Simulation summary

Within HSE06, V2SiO5 (No. 141) is found to have a volume of 11.2 A^3/atom. Sm2Ir2Cd (No. 71) was studied in r2SCAN, where its volume equals 22.1 A^3/atom. TiAsTe (No. 71) was studied in r2SCAN+rVV10, where its volume equals 20.1 A^3/atom. In the lab, it shows a volume of 20.00 Å³/atom (153 K, diffraction). Fe31P (No. 225) was studied in r2SCAN, where its volume equals 11.6 A^3/atom.